Calculated properties

We ran HSE06 on a film with its surfaces parallel to the (100) planes of scandium indium nitride ScIn4N5 (about 7 Å thick ({310} on the underlying cubic axes)) and found that its ionization potential is 4.69 eV.
When the calcium aluminum gallium oxide Ca2AlGaO5 (space group P1, no. 1) is calculated with HSE06 (remark: doubtful: it includes the strain energy of another functional's geometry), the E_mix (ref. Ca2Ga2O5 and Ca2Al2O5, both Ima2) is 1.366 meV per atom.
We ran SevenNet-0 (machine-learned potential) on the (101) facet of lanthanum titanium nitride La3Ti2N6 (space group I4/mmm, no. 139) (7.7 Å film) and found that its E_surf is 0.89 J m-2.
When TaNi2Te3 (space group P21/m) is calculated with LDA (remark: doubtful: it includes the strain energy of another functional's geometry), the E_f is -0.24 eV atom⁻¹.
When monoclinic Ag2CO3 is calculated with WC, the theoretical maximum gap around the Fermi energy is 0.457 eV and the theoretical HOMO-LUMO energy gap ΔE_HL is 0.457 eV. When Ag2CO3 (P21/m) is measured, the band gap is 2.5 eV (monoclinic).
We ran PBEsol on TaAg4 intermetallic (space group I4/m, no. 87) and found that its elastic constant C33 is 183.2 GPa, its elastic constant C44 is 56.85 GPa, its Hill-averaged Poisson ratio is 0.379, its v_L (polycrystal) is 4.071 km/s, its speed of sound (shear waves, polycrystal) is 1.798 km/s and its elastic Debye temperature θ_D is 236.6 K.
When a Si-on-P substitution (site 1 of 8) in gallium aluminum phosphide Ga5Al3P8 (space group Pm, no. 6) (1 in 16) is calculated with LDA, the theoretical HOMO-LUMO energy gap ΔE_HL is 0.000 eV.
We ran r²SCAN on the magnesium cadmium tin fluoride MgCdSn2F12 (space group I4/mmm, no. 139) (remark: doubtful) and found that its average distance d_avg from Mg to the 6 nearest atoms is 2.039 Å.
We ran PET-OMAD-S (machine-learned potential) on the (11-20) facet of potassium lithium lutetium antimonide KLi2LuSb2 (space group P-3m1, no. 164) (4.6 Å film) and found that its E_surf is 0.51 J m-2.
We ran HISS+SOC on the (100) facet of TaRh2Zn intermetallic (space group I4/mmm, no. 139) (4.1 Å film) and found that its work function Φ is 4.63 eV.
We ran PBEsol on a Cu-on-Ru substitution (site 4 of 10) in MoRu5Co intermetallic (space group P3m1, no. 156) (10% Cu) and found that its unit-cell parameter a is 2.679 Å, its length of lattice vector c is 29.56 Å, its mean dopant-site bond length (CN = 12) is 2.656 Å and its volumetric strain based on volume per atom is -0.688 %.
We ran HSE06 on Mn2Co8Al5In intermetallic (space group P2/m, no. 10) and found that its magnetization M is 0.98 μB per atom.
When SrSb2O6 (space group C2/m) is calculated with r²SCAN, the V/N is 15.0 Å³/atom. When SrSb2O6 (P-31m) is measured, the volume is 14.35 Å³/atom (294 K, diffraction).
When the (100) facet of gallium aluminum phosphide Ga2Al3P5 (space group C2, no. 5) (12.9 Å film) is calculated with r²SCAN, the theoretical band gap E_g is 0.75 eV.
When the (100) facet of lithium iridium oxide Li4IrO5 (space group I4/m, no. 87) (9.9 Å film) is calculated with r²SCAN, the DOS near E_F (about ±0.2 eV) is 0.616 states/eV per atom.
We ran r²SCAN on a Nb-on-vanadium substitution in cesium vanadium nitride CsVN2 (space group Fd-3m, no. 227) (1 in 8) and found that its substitution energy is -0.08 eV.
We ran r2SCAN+SOC on the (10-11) surface of RhPd (space group P-3m1) (9.1 Å film) (remark: doubtful: it includes the strain energy of another functional's geometry) and found that its E_surf is 2.09 J m-2.
When an Au-on-Cd substitution in cadmium tin selenide Cd2SnSe4 (space group I-42m, no. 121) (1 in 10) is calculated with r2SCAN+D3(BJ), the cell spin magnetic moment is 1 μB and the maximum atom-resolved spin moment is 0.221 μB.
When Bi substituting for Sb in NbSiSb (space group P4/nmm) (1 in 8) is calculated with r2SCAN+rVV10 (remark: doubtful: it includes the strain energy of another functional's geometry), the substitution energy is 0.80 eV.
When the (11-20) facet of VPd2Au intermetallic (space group R3m, no. 160) (8.3 Å film) is calculated with HSE06, the DOS near E_F (about ±0.2 eV) is 0.500 states/eV per atom.
When AuBO2 (space group C2/c, no. 15) is calculated with HSE06+D3, the V/N is 13.4 Å³/atom.
We ran PBEsol on a neutral O vacancy (site 1 of 4) in CoP2O7 (space group C2) (30-atom cell) and found that its DOS near E_F (about ±0.4 eV) is 0.396 states/eV per atom, its DOS spin polarization near E_F is -59.46 %, its cell spin magnetic moment is 5 μB and its maximum atom-resolved spin moment is 1.706 μB.
When the zirconium titanium nitride Zr2TiN2 (space group C2/m, no. 12) is calculated with r2SCAN+D3(BJ), the E_f is -1.70 eV atom⁻¹.
When the strontium nickel boride SrNi12B6 (space group R-3m, no. 166) is calculated with BEEF-vdW, the DOS near E_F (about ±0.4 eV) is 0.522 states/eV per atom.
We ran HSE06 on the (010) facet of IrNi5 intermetallic (space group Cm, no. 8) (5.1 Å film) and found that its theoretical band gap E_g is 0.00 eV.
When the (110) facet of ZrTiPd2 intermetallic (space group P4/mmm, no. 123) (10.8 Å film) is calculated with HSE06, the theoretical band gap E_g is 0.00 eV.
When Si substituting for In (next to 3 As and 1 Sb) in In3GaAsSb3 (space group R3m) (1 in 12) is calculated with HSE06, the theoretical HOMO-LUMO energy gap ΔE_HL is 0.000 eV.
When the (010) facet of tin platinum oxide SnPtO4 (space group Cmmm, no. 65) (13.2 Å film) is calculated with r2SCAN+D3(BJ)-ATM (remark: doubtful), the work function Φ is 6.29 eV.
When the indium gallium aluminum nitride In3GaAl3N7 (space group Cm, no. 8) is calculated with r²SCAN, the density is 5.588 g/cm³, the average nearest-neighbour interatomic distance is 1.946 Å, the unit-cell parameter a is 23.69 Å, the unit-cell parameter b is 3.273 Å, the length of lattice vector c is 4.637 Å and the conventional unit-cell parameter β is 101.3 deg.
When the (0001) facet of NbIr3 intermetallic (space group P63/mmc, no. 194) (8.9 Å film) is calculated with HSE06, the theoretical band gap E_g is 0.00 eV.
When the (010) facet of Pt2Cu intermetallic (space group Cmcm, no. 63) (11.5 Å film) is calculated with r2SCAN+SOC, the DOS near E_F (about ±0.2 eV) is 1.076 states/eV per atom.
When VMo (space group Pmmn) is calculated with LDA, the DOS near E_F (about ±0.2 eV) is 0.820 states/eV per atom.